With vdW-DF-cx, we obtain for MgGa [C2/m] (+1.6% strain applied along the [001] axis) a volume of 20 Å^3/atom. When unstrained MgGa (I41/a) is measured, the volume is 19.16 Å³/atom (diffraction).